{"compound": "TiIrO3", "space_group": "R3c", "method": "PBE", "magnetization M [μB per atom]": 0.2}
{"compound": "Na2InCrO4", "space_group": "C2/m", "method": "r2SCAN", "magnetization M [μB per atom]": 0.4}
{"compound": "Co2Ni2SiGe", "space_group": "P3m1", "method": "PBE", "magnetization M [μB per atom]": 0.0}
{"compound": "Mn2SeTe", "space_group": "P-6m2", "system": "+2.4% biaxial strain in the (0001) plane, other dimensions held", "method": "PBEsol", "magnetization M [μB per atom]": 0.0}
{"compound": "Ba2EuInP3", "space_group": "Pnma", "method": "PBE+U", "magnetization M [μB per atom]": 1.0}
{"compound": "MoCo", "space_group": "Pm-3m", "method": "r2SCAN", "remark": "not the ground state", "magnetization M [μB per atom]": 1.3}
{"compound": "La2RuAlO6", "space_group": "C2/m", "method": "optB88-vdW", "magnetization M [μB per atom]": 0.1}
{"compound": "CuCrO2", "space_group": "C2/m", "system": "+2.4% uniaxial strain along [001], other dimensions held", "method": "PBEsol", "magnetization M [μB per atom]": 0.0}
{"compound": "L12 Fe3Pt", "method": "revPBE", "magnetization M [μB per atom]": 2.1, "measured": "saturation moment per atom = 2.15 μB"}
{"compound": "CrTaSe2Te2", "space_group": "P-6m2", "method": "LDA", "remark": "not the ground state", "magnetization M [μB per atom]": 0.3}
{"compound": "RuAsI", "space_group": "P-6m2", "system": "on the lattice of MoAsI", "method": "rev-vdW-DF2", "magnetization M [μB per atom]": 0.2}
{"compound": "Hf6Fe7Ga16", "space_group": "I4/mmm", "method": "PBE", "magnetization M [μB per atom]": 0.0}